Compound, Space group, Case, Theory, Result, experiment
orthorhombic LiScBaSSe2, No. 63, "(100) biaxial strain, ε = +1%", LDA, calculated minimum vertical band gap 1.428 eV, -
rhombohedral GaInSc2N4, No. 160, -, r2SCAN, calculated minimum vertical band gap 1.840 eV, -
rhombohedral TaBiBa2O6, -, at a pressure of 5 GPa, PBEsol, calculated minimum vertical band gap 2.378 eV, "TaBiBa2O6 (R-3): band gap 3.2 eV (film, 40 nm, optical absorption)"
trigonal Hf2N2S, No. 164, at a pressure of 2 GPa, HSEsol, calculated minimum vertical band gap 2.899 eV, -
triclinic Ga2Sr2Si2PN5, No. 1, with the lattice vectors of Sr2Al2Si2PN5, PBEsol, calculated minimum vertical band gap 2.472 eV, -
orthorhombic BAl3P3As, No. 25, -, HSE06, calculated minimum vertical band gap 1.561 eV; harmonic mean of the directional hole effective masses 0.325 m₀, -
MgB2SeS3, Cm, -, optPBE-vdW, calculated minimum vertical band gap 2.139 eV, -
β-magnesium silicide, -, "ε_[001] = +1.2%, uniaxial", r2SCAN, calculated minimum vertical band gap 2.397 eV, "unstrained Mg2Si (fluorite, Fm-3m): smallest direct gap 2.1 eV (Γ15 to Γ1 transition, from optical spectra)"
rhombohedral Zn2HgMg2S5, No. 160, with the lattice vectors of Mg2HgZn2Se5, HSE06, calculated minimum vertical band gap 1.718 eV, -
Cd2SSe, Pmm2, -, HSE06, calculated minimum vertical band gap 1.716 eV, -
wurtzite MgTe, P63mc, -, BLYP, calculated minimum vertical band gap 2.308 eV, "band gap 3.49 eV (β, wurtzite, direct)"
wurtzite aluminum antimonide, No. 186, "(0001) biaxial strain, ε = -1.5%", DD-PBE0, calculated minimum vertical band gap 1.627 eV, "unstrained AlSb (zincblende, F-43m): smallest direct gap 2.2 eV (300 K)"
hexagonal SnO (stannous oxide), No. 186, -, HSE06, calculated minimum vertical band gap 1.267 eV, SnO (P4/nmm): smallest direct gap 2.27 eV
monoclinic Al2GaInP2Sb2, No. 3, "under biaxial strain of +2.4% in the (001) plane, other dimensions fixed", TASK, calculated minimum vertical band gap 1.097 eV, -
n = 3 Ruddlesden–Popper Ti3Sr4O10, -, "(001) biaxial strain, ε = +0.5%", r2SCAN+D3(BJ), calculated minimum vertical band gap 2.596 eV, -
orthorhombic RbO2Cl, No. 63, "(001) biaxial strain, ε = +0.5%", N12-SX, calculated minimum vertical band gap 4.847 eV, -